Computed values

Calculations on the Au-Cu compound Au3Cu in Pmmn, no. 59 ((001) biaxial strain, ε = -0.8%) with r2SCAN yield an electronic density of states near the Fermi level (within about 0.2 eV) of 0.283 states/eV per atom, a strain energy of 1.144 meV atom⁻¹ and an average of the two in-plane principal stresses (tension taken as positive) of -1.450 GPa.
Calculations on magnesium lanthanum molybdenum oxide (MgLa2MoO6) in R-3, no. 148 with r2SCAN+SOC yield an electronic density of states near the Fermi level (within about 0.2 eV) of 0.440 states/eV per atom, a largest atomic spin magnetic moment of 1.591 μ_B and a maximum on-site orbital magnetic moment (absolute value) of 0.151 μ_B.
With r2SCAN, we obtain for Ti2MoGe2Si4 in C222 (+1.5% biaxial strain in the (100) plane) an electronic density of states near the Fermi level (within about 0.2 eV) of 0.302 states/eV per atom, a strain energy of 7.861 meV atom⁻¹ and an average of the two in-plane principal stresses (tension taken as positive) of 5.715 GPa.
With vdW-DF2, we obtain for the Co-Pt compound CoPt in R-3m, no. 166 (under 9 GPa pressure) an electronic density of states near the Fermi level (within about 0.2 eV) of 1.009 states/eV per atom, an average Fermi velocity of 4.066 10⁵ m/s, a near-E_F spin polarization of -64.83 % and a largest atomic spin magnetic moment of 1.794 μ_B. As measured, CoPt (P4/mmm) at ambient pressure has an ordered moment of 1.7 μB (powder, for Co, neutron diffraction).
With WC, we obtain for beta-MoGe2 an electronic density of states near the Fermi level (within about 0.2 eV) of 0.243 states/eV per atom and an average Fermi velocity of 3.947 10⁵ m/s.
With mBEEF, we obtain for CaSc2Pt3 in P4/mmm (+3% uniaxial strain along [001]) an electronic density of states near the Fermi level (within about 0.2 eV) of 0.518 states/eV per atom.
Calculations on titanium sulfide (TiS) in P-6m2, no. 187 ((11-20) biaxial strain, ε = +1.6%) with HSE06 yield an electronic density of states near the Fermi level (within about 0.2 eV) of 0.093 states/eV per atom.
With LDA, we obtain for Co3BSn in Pm-3m, no. 221 an electronic density of states near the Fermi level (within about 0.2 eV) of 0.635 states/eV per atom.
With r2SCAN, we obtain for B2 WMo ((001) biaxial strain, ε = +2%) an electronic density of states near the Fermi level (within about 0.2 eV) of 0.490 states/eV per atom, an average Fermi velocity of 6.259 10⁵ m/s, a strain energy of 21.25 meV atom⁻¹ and an average of the two in-plane principal stresses (tension taken as positive) of 10.88 GPa.
Calculations on Ag in Im-3m, no. 229 (under 10 GPa pressure) with r2SCAN yield an electronic density of states near the Fermi level (within about 0.2 eV) of 0.260 states/eV per atom and an average Fermi velocity of 14.61 10⁵ m/s.
Calculations on Sc2SbSe in R-3m, no. 166 ((11-20) biaxial strain, ε = -1.2%) with r2SCAN-L yield an electronic density of states near the Fermi level (within about 0.2 eV) of 0.506 states/eV per atom and an average Fermi velocity of 4.690 10⁵ m/s.
With HSE12s, we obtain for the Ir-Ni-Cu-Al compound Ir2NiCu2Al5 in Cm, no. 8 ((010) biaxial strain, ε = -1.5%) an electronic density of states near the Fermi level (within about 0.2 eV) of 0.324 states/eV per atom.
Calculations on tin magnesium sulfide (Sn3MgS4) in Pm-3m, no. 221 with LDA+SOC yield an electronic density of states near the Fermi level (within about 0.2 eV) of 0.086 states/eV per atom.
Calculations on the Mg-Ta-Ir compound MgTaIr2 in Fm-3m, no. 225 with r2SCAN+SOC yield an electronic density of states near the Fermi level (within about 0.2 eV) of 0.801 states/eV per atom.
With LDA, we obtain for MgTe2 in R-3m an electronic density of states near the Fermi level (within about 0.2 eV) of 0.192 states/eV per atom and an average Fermi velocity of 3.753 10⁵ m/s.
Calculations on the Nb-Ir-Co compound Nb2Ir3Co3 in P-6m2, no. 187 (lattice parameters set to Mo2Ir3Co3 values) with PBEsol yield an electronic density of states near the Fermi level (within about 0.2 eV) of 0.712 states/eV per atom, a near-E_F spin polarization of 1.66 % and a largest atomic spin magnetic moment of 0.110 μ_B.
With HSE06, we obtain for TaPd2Cu in I4/mmm an electronic density of states near the Fermi level (within about 0.2 eV) of 0.383 states/eV per atom, an average Fermi velocity of 3.007 10⁵ m/s, a Hill-averaged shear modulus G_H of 76.33 GPa, an E_VRH of 204.6 GPa, an elastic tensor component C11 of 255.6 GPa and an elastic tensor component C12 of 206.1 GPa.
With WC, we obtain for Si3Sb4 in P-43m an electronic density of states near the Fermi level (within about 0.2 eV) of 0.173 states/eV per atom.
With PBEsol, we obtain for the Nb-Mn-Co compound Nb2Mn3Co in R-3m, no. 166 an electronic density of states near the Fermi level (within about 0.2 eV) of 1.112 states/eV per atom.
With PBEsol, we obtain for tantalum niobium silicide (TaNb2Si2) in P4/mbm, no. 127 ((110) biaxial strain, ε = -0.8%) an electronic density of states near the Fermi level (within about 0.2 eV) of 0.618 states/eV per atom, a strain energy of 2.743 meV atom⁻¹ and an average of the two in-plane principal stresses (tension taken as positive) of -3.242 GPa.
With r2SCAN, we obtain for the Hf-Co-Zn compound Hf5CoZn4 in P4/mmm, no. 123 an electronic density of states near the Fermi level (within about 0.2 eV) of 0.466 states/eV per atom, a Hill-averaged shear modulus G_H of 35.08 GPa, an E_VRH of 96.74 GPa, an elastic tensor component C11 of 180.0 GPa, an elastic tensor component C12 of 111.3 GPa and an elastic tensor component C13 of 114.2 GPa.
Calculations on sodium ruthenium sulfide (NaRuS3) in R-3, no. 148 with WC yield an electronic density of states near the Fermi level (within about 0.2 eV) of 0.365 states/eV per atom.
With HSE06+D3(BJ), we obtain for vanadium titanium molybdenum sulfide (VTiMoS6) in P3m1, no. 156 (remark: doubtful: the average over energy may be far from the value at the Fermi level itself, and can even change the other way) an electronic density of states near the Fermi level (within about 0.2 eV) of 0.101 states/eV per atom.
Calculations on the Hf-Au-Zn compound HfAuZn4 in P6/mmm, no. 191 ([0001] axis strained uniaxially by -1.6%) with HSE06 yield an electronic density of states near the Fermi level (within about 0.2 eV) of 0.282 states/eV per atom.